Cadmium incorporated on the magnesium sublattice (next to 3 Mg, 3 Pd and 1 Zn) in Mg6 Pd2 Zn1 (P-3m1) (1 out of 24) was studied in GGA-PBEsol, where its energy of substitution equals 0.00 eV. Silicon incorporated on the germanium sublattice in Ge6 Rh7 Sc4 (Im-3m) (1 out of 12) was studied in GGA-PBEsol, where its electronic DOS in a window of about ±0.4 eV centered on the Fermi energy equals 0.435 states/eV per atom. The (10-10) surface of GaAl2P3 (P31m) (11.6 Å film) was studied in HSE, where its ⟨dNN⟩ equals 2.335 Å, its geometric slab thickness excluding atomic radii equals 9.974 Å and its closest atom–atom distance equals 2.295 Å. Within AM05, the (1 0 0) surface plane of Br1 Cs2 I3 Sn1 (Immm) (film thickness 14.4 Å) is found to have an electron affinity (EA) of 3.02 eV. A (11-20)-oriented film of As1 Au1 Bi2 (around 10 Å in thickness, indices relative to the ordered structure's axes, outermost Au exchanged for Ni) was studied in r²SCAN (remark: doubtful), where its electronic DOS in a window of about ±0.2 eV centered on the Fermi energy equals 0.521 states/eV per atom. Within HSE, the (1 0 0) surface plane of Ag2 S3 Si1 (Cmc21) (film thickness 11.4 Å) is found to have an ionization energy of 6.40 eV. Within r²SCAN, a neutral Co vacancy (site 4 of 4) in MnCo7 (P4/mmm) (32-atom cell, Co-rich) (remark: doubtful) is found to have an E_f of 1.61 eV. Zirconium incorporated on the niobium sublattice (7-fold site) in B4 Nb3 (C2/m) (1 out of 15) was studied in r²SCAN+SOC (remark: doubtful: it includes the strain energy of another functional's geometry), where its energy of substitution equals 0.00 eV. The (11-20) surface plane of Ag1 Ba1 Zn2 (R3m) (film thickness 11.2 Å) was studied in HISS, where its theoretical band gap equals 0.00 eV. Within MACE-MPA-0 (machine-learned potential), Cu5 Sc1 Y4 (P4/mmm) is found to have a bulk modulus of 73 GPa. The (111) surface of NbW (Fd-3m) (14.8 Å film) was studied in r²SCAN, where its vacuum work function equals 3.58 eV. The (11-20) surface plane of Au2 Mg1 Sr1 Zn2 (P-3m1) (film thickness 9.0 Å) was studied in rMS-RPBEl, where its electronic DOS in a window of about ±0.2 eV centered on the Fermi energy equals 0.452 states/eV per atom. Within GGA-PBEsol, a neutral arsenic antisite on the tin site in As2 K2 Pb1 Sn1 (P3m1) (24-atom supercell) (remark: doubtful) is found to have a cell spin magnetic moment of 0.090 μ_B and a maximum site-projected spin moment of 0.016 μ_B. Within HSEsol, Mn2 Mo1 Si1 (C2/m) is found to have a bulk modulus of 302 GPa. YTiIr2Al (I-4m2) was studied in optB86b-vdW, where its electronic DOS in a window of about ±0.2 eV centered on the Fermi energy equals 0.764 states/eV per atom. A neutral beryllium vacancy (site 2 of 2) in Be1 Cd1 S4 Zn2 (Cm) (32-atom supercell) was studied in r²SCAN, where its theoretical largest energy gap near the Fermi level equals 2.060 eV and its theoretical energy separation between the highest filled and lowest empty states equals 0.064 eV. The (10-11) surface plane of Ni2 Pd2 Zn3 (R-3m) (film thickness 10.5 Å) was studied in HSEsol, where its electronic DOS in a window of about ±0.2 eV centered on the Fermi energy equals 0.268 states/eV per atom. Within r²SCAN+rVV10, Ca2 Ir4 Ni1 P3 (P-4m2) is found to have an electronic DOS in a window of about ±0.4 eV centered on the Fermi energy of 0.513 states/eV per atom. Within GGA-PBEsol, the (0 1 0) surface plane of Co1 Ir2 Ru1 (Cm) (film thickness 4.0 Å) is found to have a surface energy of 3.33 J m-2. Within GGA-PBEsol, Co1 Ni2 (P-3m1) is found to have a theoretical band gap of 0.00 eV. Within GGA-PBEsol, a neutral scandium antisite on the aluminum site (8-fold site) in Al3 Mo1 Sc4 (I4/mmm) (32-atom supercell) is found to have an electronic DOS in a window of about ±0.4 eV centered on the Fermi energy of 0.658 states/eV per atom. Within GGA-PBEsol, Ag1 La10 Pb6 Zn1 (P-31m) is found to have a theoretical band gap of 0.00 eV. Co5 Ge4 Hf1 Pd1 (Amm2) was studied in r²SCAN, where its ΔEf equals -0.20 eV per atom. Within mBEEF, the (11-20) surface plane of As2 Cr1 Sc1 (R-3m) (film thickness 3.8 Å) is found to have a net spin moment of 0.75 Bohr magnetons per atom. Within MACE-MPA-0 (machine-learned potential), Al3 Hf1 Ni1 Rh2 Zr2 (Amm2) is found to have a Hill shear modulus of 42.96 GPa, an aggregate Young's modulus Y (VRH) of 117.5 GPa, a Poisson's ratio from the Hill-averaged bulk and shear moduli of 0.367, a vL (polycrystal) of 5.120 km s⁻¹, an aggregate shear-wave velocity VS of 2.344 km s⁻¹ and a θD^el of 307.9 K. Within r²SCAN, palladium incorporated on the gallium sublattice in GaP (gallium monophosphide) (1 out of 27) (remark: doubtful: the moment doesn't fit the electron count, so bands are partly filled on this k-mesh) is found to have a theoretical largest energy gap near the Fermi level of 1.045 eV and a theoretical energy separation between the highest filled and lowest empty states of 0.000 eV. Experiment gives undoped GaP (F-43m) a band gap of 2.26 eV (approximate). Within r²SCAN+D3(BJ)-ATM, gold incorporated on the molybdenum sublattice in Mo2C (molybdenum hemicarbide) (P-31m) (1 out of 18) is found to have an electronic DOS in a window of about ±0.4 eV centered on the Fermi energy of 0.568 states/eV per atom. Ge substituting for N in AgCNS (Pnnm) (1 in 8) was studied in DD-RSH-CAM (remark: doubtful), where its theoretical largest energy gap near the Fermi level equals 2.326 eV. When AgCNS (C2/c) is measured, the band gap is 3.4 eV (powder, nanostructure, diffuse reflectance). Within GGA-PBEsol, a neutral indium vacancy in As2 In4 N1 P1 (P-42m) (32-atom supercell) is found to have an electronic DOS in a window of about ±0.4 eV centered on the Fermi energy of 0.376 states/eV per atom. Within PBEsol+DMFT, gallium incorporated on the platinum sublattice in Fe4 Pt1 (I4/m) (1 out of 5) is found to have a largest screened d-shell local moment in the paramagnetic phase of 2.270 μ_B and a largest instantaneous d-shell moment m_inst of 2.605 μ_B. Within r²SCAN, cesium incorporated on the potassium sublattice in H6 K1 Mg2 Rb1 (P4/mmm) (1 out of 4) is found to have an energy of substitution of 0.50 eV. Within r²SCAN, the (1 0 0) surface plane of Co1 Ge1 Ti1 (Pnma) (film thickness 12.3 Å) is found to have a surface energy of 2.23 J m-2.